DFT results

PET-MAD-S 1.6 (machine-learned potential) run on GaIn2B3Sb6 (P3m1) finished: volume = 25 Å³ per atom
DFT (r2SCAN) run on HPZn2 (P-6m2, no. 187), at 6 GPa finished: volume = 15 Å³ per atom
PET-OMat-S (machine-learned potential) run on Heusler VNi2Sn (Fm-3m) (remark: not the ground state) finished: volume = 14 Å³ per atom; vs measured: volume = 13.74 Å³/atom (diffraction)
PET-MAD-S 1.6 (machine-learned potential) run on MoN2Nb (P-3m1, no. 164), -1% biaxial strain in the (0001) plane finished: volume = 10 Å³ per atom